First-principles data

At the LDA level, Al<sub>3</sub>Rh in No. 221 shows a bulk modulus of 154 GPa. According to PBEsol, MgAgSb (magnesium silver antimonide) in No. 216 has a bulk modulus of 67 GPa. According to r2SCAN, TaHfC<sub>2</sub> in No. 123 (1 + 1 superlattice) has a bulk modulus of 292 GPa. At the PBEsol level, BiMg<sub>6</sub>Sb<sub>3</sub> in No. 8 shows a bulk modulus of 44 GPa. Experiment gives Mg2Pb (Fm-3m) a bulk modulus of 38.6 GPa (Voigt average from measured stiffnesses). According to PBEsol, Mg<sub>2</sub>Pb (magnesium plumbide) in No. 225 has a bulk modulus of 39 GPa. When Mo (Im-3m) is measured, the bulk modulus is 261 GPa (293 K). At the PBE level, Mo (molybdenum) in No. 229 shows a bulk modulus of 260 GPa. According to PBEsol, ordered In<sub>0.5</sub>Al<sub>0.5</sub>N in No. 156 (-2.4% biaxial strain in the (10-10) plane) has a bulk modulus of 183 GPa. In the lab, CaF2 (Fm-3m) shows a bulk modulus of 83 GPa (fluorite). At the PBEsol level, cubic calcium fluoride shows a bulk modulus of 87 GPa. At the PET-OMAD-S (machine-learned potential) level, SrCa3F8 in Pm-3m shows a bulk modulus of 83 GPa. At the EAM (force field) level, Mo<sub>2</sub>WTa in No. 225 shows a bulk modulus of 254 GPa. Experiment gives BeTe (F-43m) a bulk modulus of 66.8 GPa (zinc blende (B3), powder, 300 K). At the PBEsol level, BeTe (beryllium telluride) in No. 216 shows a bulk modulus of 60 GPa. At the PBEsol level, ThCr2Si2-type Co<sub>2</sub>ScSi<sub>2</sub> shows a bulk modulus of 172 GPa. At the PBEsol level, T2-Al<sub>2</sub>MgC<sub>2</sub> in No. 164 (+2% uniaxial strain along [11-20]) shows a bulk modulus of 132 GPa. At the r2SCAN level, Zr<sub>2</sub>CB in No. 164 shows a bulk modulus of 193 GPa. According to PBEsol, TiPd in No. 123 has a bulk modulus of 176 GPa. Experiment gives BN (P63mc) a bulk modulus of 410 GPa (wurtzite). According to rev-vdW-DF2, w-BN in P63mc has a bulk modulus of 375 GPa.